Calculated properties

MgGeN2 [P3m1], +0.8% uniaxial strain along [0001] by GGA-PBE -> average volume per atom 12.4 Å3/atom
hexagonal Rb2CdHfSe4 [P-6m2], +1.5% equibiaxial strain in (0001), other strain components zero by rev-vdW-DF2 (remark: doubtful) -> average DOS within approximately ±0.2 eV of the Fermi level 0.550 states/eV per atom
trigonal Hg2Be2S3Se [P3m1] by AM05 -> calculated energy band gap 0.46 eV
MoReS3Se, two-dimensional crystal, +0.75% uniaxial strain along the shortest lattice vector by GGA-PBEsol -> average DOS within approximately ±0.2 eV of the Fermi level 0.491 states/eV per atom, strain energy E_s 0.510 meV/atom, uniaxial stress as force per unit width (positive for tension) 0.779 N/m
2H-CrSe2, +2% equibiaxial strain in (0001), other strain components zero by GW (G0W0@PBE) -> calculated energy band gap 0.70 eV; vs experimental value: CrSe2 (1H (trigonal prismatic) monolayer, P63/mmc): band gap 0.75 eV (monolayer, film, nanostructure, scanning tunneling spectroscopy)
TiMoH [Amm2], -0.8% biaxial strain in the (001) plane by r²SCAN -> calculated energy band gap 0.00 eV
P4S3Se3 [Cm], +2.4% biaxial strain in the (001) plane, other dimensions held by PBE+D3(BJ) -> avg. NN distance r_NN 2.318 angstrom, distance from selenium to the closest atom in its first coordination shell 2.311 angstrom, longest Se–neighbour distance in the first coordination sphere 2.597 angstrom
orthorhombic Sb2O5 [Cmmm] by GGA-PBE (remark: doubtful: it includes the strain energy of another functional's geometry) -> E_f -1.06 eV/atom; vs experimental value: Sb2O5 (C2/c): formation enthalpy -230 kcal/mol (291 K)